Calculated properties

r²SCAN gives Ga2N5Sc3 [C2/m] a volume of 11 Å³/atom.

r²SCAN gives V2CS [P63/mmc] a volume of 11 Å³/atom.

PBEsol gives HfN5Zr4 [I4/mmm] a volume of 12 Å³/atom.

MACE-MPA-0 (machine-learned potential) gives CaO6SnTe [P312] (+1% uniaxial strain along [1-100]) a volume of 14 Å³/atom.

PET-OMat-S (machine-learned potential) predicts that C3Ti2V2 [R3m] (-1% biaxial strain in the (0001) plane) has a volume of 11 Å³/atom.

r²SCAN predicts that Br3CsCu [I4/mmm] has a volume of 31 Å³/atom. As measured, Br3CsCu (C2221) has a volume of 30.98 Å³/atom (diffraction).

HISS gives U3Si [I4/mcm] a volume of 19 Å³/atom. In the lab, U3Si (I4/mcm) shows a volume of 19.77 Å³/atom (diffraction).

LDA predicts that Co2Ga2Yb [I4/mmm] (-2% biaxial strain in the (001) plane) has a volume of 15 Å³/atom.